Calculated properties

Pd3As2 in #72 | PBEsol (remark: without LO-TO splitting) | highest optical phonon frequency at Γ 327 cm-1
Nb5Mo7Pt2Al2 in #6 | PBEsol | electronic DOS in a window of about ±0.4 eV centered on the Fermi energy 0.907 states/eV per atom
As2O3, sheet | LDA | VBM depth below vacuum 6.26 eV
MnCr2SnO6 in #146 | HSE06 | calculated largest spacing between adjacent energy levels near the Fermi level 3.255 eV | calculated HOMO-LUMO energy gap ΔEHL 3.255 eV | largest local magnetic moment (spin contribution) 4.550 Bohr magnetons
LiO in Pnma, (001) surface, 12.3 Å film | HSE12s | calculated lowest direct band-gap energy E_dir 4.322 eV [experiment: bulk LiO (P63/mmc): optical gap = 3.0 eV (powder, 295 K, UV/Vis diffuse reflectance)]
Ti3Ir2NiInAl2 in #38, (010) surface plane, 18.7 Å thick | HSE06 | electronic DOS in a window of about ±0.2 eV centered on the Fermi energy 0.347 states/eV per atom
Ta3W2Mo3P8 in #6, neutral phosphorus vacancy (site 8 of 8), 32-atom supercell | PBEsol | electronic DOS in a window of about ±0.4 eV centered on the Fermi energy 0.453 states/eV per atom
Ta5Te2, sheet | LDA | electronic DOS in a window of about ±0.4 eV centered on the Fermi energy 0.739 states/eV per atom
TiMo3S6Se2 in #25 | r2SCAN+D3(BJ) | a 3.232 Å | unit-cell edge length b 12.33 Å | c-axis length 5.638 Å
Ni15Sn4Sb in #123, bismuth dopant on a tin site (site 1 of 2), 12.5% Bi doping | SOGGA (remark: doubtful: the average over energy may be far from the value at the Fermi level itself, and can even change the other way) | electronic DOS in a window of about ±0.4 eV centered on the Fermi energy 0.644 states/eV per atom
YB2C in #55 | r2SCAN | enthalpy of formation -0.65 eV atom⁻¹
Sc2RuZn2 in #139, (110) surface plane, 6.8 Å thick | BEEF-vdW (remark: doubtful) | electronic DOS in a window of about ±0.2 eV centered on the Fermi energy 0.632 states/eV per atom
KNaPdS2 in #36, (010) surface plane, 5.5 Å thick | r2SCAN | CBM depth below vacuum 1.76 eV
Ta3Mn7FeAl in #156 | PBEsol | electronic DOS in a window of about ±0.4 eV centered on the Fermi energy 1.195 states/eV per atom | spin polarization near EF -0.02 % | largest local magnetic moment (spin contribution) 0.578 Bohr magnetons
Ti4Au4AlIn3 in Imm2 | PBEsol | shear modulus (VRH average) 50.99 GPa | E_VRH 135.6 GPa | max. Γ phonon freq. (computed cell) 302.9 cm-1 | enthalpy of mixing ΔH_mix from the P63/mmc end members TiAuAl and TiAuIn 5.118 meV atom⁻¹ | Poisson's ratio from the Hill-averaged bulk and shear moduli 0.329 | longitudinal sound speed in the polycrystalline material 4.336 km s⁻¹
Cs4Pb4I7Cl5 in #6 | r2SCAN | average distance between each I atom and its closest neighbour 3.214 Å | average distance between each Cl atom and its closest neighbour 2.870 Å
InGa3Se3S in #160 | r2SCAN+D3(BJ) | a 7.548 Å | c-axis length 48.56 Å
Al5As3Sb2 in #160 | LDA | mh* (harmonic average over directions) 0.208 m_e
half-Heusler TiPtGe in #216, palladium dopant on a titanium site, 1/8 substitution | BEEF-vdW | calculated largest spacing between adjacent energy levels near the Fermi level 0.291 eV | calculated HOMO-LUMO energy gap ΔEHL 0.000 eV
Hf2Zr2S3Se5 in #1, neutral sulfur vacancy (site 2 of 3), 48-atom supercell | r2SCAN+D3(BJ) | mean radial displacement of the defect's first coordination shell (positive outward) 0.372 Å | greatest distance moved by any host atom 0.393 Å
CsHIF7 in #2, (010) surface plane, 15.5 Å thick | HSE06 | CBM depth below vacuum 2.62 eV
Cu2Fe2Co2SnGe3 in #25 | AM05 (remark: doubtful: it includes the strain energy of another functional's geometry) | enthalpy of mixing ΔH_mix from the Pmma end members CuFeCoGe2 and CuFeCoSn2 21.74 meV atom⁻¹
MgZn7O8 in #5, neutral zinc vacancy (site 1 of 4), 32-atom supercell | PBEsol (remark: doubtful: the moment doesn't fit the electron count, so bands are partly filled on this k-mesh) | total spin magnetic moment of the cell 1.687 Bohr magnetons | largest local magnetic moment (spin contribution) 0.241 Bohr magnetons
hcp gold in #194, (11-20) surface plane, 8.6 Å thick | PBEsol (remark: doubtful: the k-mesh, or the interpolation on it, may be too coarse) | WF 5.08 eV [experiment: Au (phase not stated): work function = 5.1 eV (measured in UHV)]